Simulation summary

Task: estimate the PET-OMat-S (machine-learned potential) result for Ga3AlAs2Bi2 (P3m1, no. 156) (remark: without LO-TO splitting).
Answer: highest optical phonon frequency at Γ 324 cm-1

Task: estimate the PBEsol+DMFT result for TlCoCl3 (thallium cobalt trichloride) (P63/mmc, no. 194) ((10-10) in-plane biaxial strain of -1.6%).
Answer: largest long-lived d-shell local moment in the paramagnetic state 2.833 Bohr magnetons and instantaneous d-shell moment (maximum over sites) 2.864 Bohr magnetons

Task: estimate the AM05+U result for the yttrium indium nitride Y3InN (Pm-3m, no. 221).
Answer: average volume per atom 21.6 A^3/atom

Task: estimate the PBEsol result for Mo4W5 (P-3m1) (on the lattice of Ta4W5).
Answer: lowest Γ-point phonon frequency excluding acoustic modes (imaginary reported as negative) 108.9 cm-1

Q: What does PBEsol give for intermetallic LaNiZnAl (R3m, no. 160)?
A: The lowest Γ-point phonon frequency excluding acoustic modes (imaginary reported as negative) is 111.3 cm-1, the phonon-limited basal-plane resistivity at room temperature is 48.27 μΩ-cm, the c-axis resistivity due to electron-phonon scattering at room temperature is 132.5 μΩ-cm, the λ_ep is 0.878 and the average distance an electron travels between collisions at room temperature is 3.568 nm.

Task: estimate the PBEsol result for zinc-blende LiI (F-43m).
Answer: average volume per atom 31.8 A^3/atom
When LiI (Fm-3m) is measured, the volume is 27.00 Å³/atom (diffraction).

Task: estimate the MACE-MPA-0 (machine-learned potential) result for Cu2CdGeSe3Te (Cm) (-1% uniaxial strain along [010]).
Answer: average volume per atom 25.3 A^3/atom

Task: estimate the PBEsol result for intermetallic SrScAg2 (P4/mmm, no. 123).
Answer: incompressibility 53 GPa

Q: What does MS2 give for the rubidium scandium telluride RbScTe2 (P-3m1, no. 164)?
A: The formation enthalpy is -1.32 eV per atom.

Task: estimate the r²SCAN result for CaSnTe2 (P4/mmm).
Answer: average volume per atom 32.6 A^3/atom

Task: estimate the AM05 result for AuGeAs2 (C2/m, no. 12) (P = 20 GPa) (remark: doubtful).
Answer: mean magnitude of the group velocity on the Fermi surface 10.28 10⁵ m/s

Q: What does PBEsol give for the strontium cadmium antimonide Sr2CdSb2 (Cmc21, no. 36) (+0.5% axial strain in the [001] direction)?
A: The calculated E_g (direct) is 0.676 eV.

Task: estimate the PBEsol result for La2O2Te (lanthanum oxytelluride) (P-3m1, no. 164).
Answer: incompressibility 89 GPa

Task: estimate the MACE-MPA-0 (machine-learned potential) result for the barium silver germanide BaAgGe3 (I4mm, no. 107).
Answer: elastic modulus C44 25.68 GPa, Hill-averaged Poisson ratio 0.341, polycrystalline longitudinal sound velocity 3.489 km s⁻¹, v_t (polycrystal) 1.713 km s⁻¹ and θ_D^el 199.0 K

Task: estimate the LDA result for Y2GaAl (P4/mmm).
Answer: mean density of states in a window of roughly ±0.2 eV centred on E_F 0.355 states/eV per atom and mean magnitude of the group velocity on the Fermi surface 4.807 10⁵ m/s

Task: estimate the PET-OMAD-S (machine-learned potential) result for In6GaN2As5 (R3m).
Answer: average volume per atom 23.8 A^3/atom